First-principles data

| compound | space group | case | method | result | expt. |
|---|---|---|---|---|---|
| CaSnF6 | #148 | - | r²SCAN+rVV10 | crystallographic density D_x 3.78 g/cm3; E_hull (compound itself excluded from the hull) -71 meV/atom; cohesive energy E_c 4.69 eV atom⁻¹ | - |
| Ga2S3 | #45 | - | r²SCAN | volume 22.7 A^3/atom | Ga2S3 (Cc): volume 21.34 Å³/atom (294 K, diffraction) |
| NbFe10Co16Ni8Ga13 | #25 | - | r²SCAN | shear modulus μ 81 GPa; modulus of elasticity in tension 212 GPa | - |
| Pb7GdTh7CmCl48 | P3 | - | r²SCAN+rVV10 | volume 30.8 A^3/atom | - |
| YHfNi2 | Amm2 | - | r²SCAN | bulk modulus 110 GPa | - |
| LuTa3O9 | Pmc21 | - | r²SCAN | crystallographic density D_x 8.52 g/cm3; E_hull (compound itself excluded from the hull) 18 meV/atom; cohesive energy E_c 7.41 eV atom⁻¹ | - |
| Na2HgSiS4 | I-4 | - | r²SCAN | magnetic moment per atom 0.00 μB per atom | - |
| CdGa2O4 spinel | - | - | DD-RSH-CAM with spin-orbit coupling | theoretical DD-RSH-CAM direct–fundamental gap difference E_g,dir − E_g 0.07 eV | - |
| Zn(NO3)2 | Pa-3 | - | HSE06 | theoretical band gap E_g 5.67 eV | - |
| FeSi-type RuSi | #198 | temperature: 300, doping: 20 | r²SCAN | n-type N_v*K* at 300 K and a carrier density of 10²⁰ cm⁻³ 14.3; best-to-worst-axis S²σ ratio at 300 K, at the electron concentration that maximises the best-axis S²σ 1.0; complexity factor (p-type, 10²⁰ carriers/cm³, 300 K) 2.9; thermoelectric power factor (PF) anisotropy ratio, best/worst axis, with hole doping optimised for the best axis (T = 300 K) 1.0 | - |
| Tl2Al(BO3)3 | #15 | - | r²SCAN+rVV10 | magnetic moment per atom 0.00 μB per atom | - |
| In31NbSe32 | R3m | - | r²SCAN+rVV10 | shear modulus μ 17 GPa; modulus of elasticity in tension 43 GPa | - |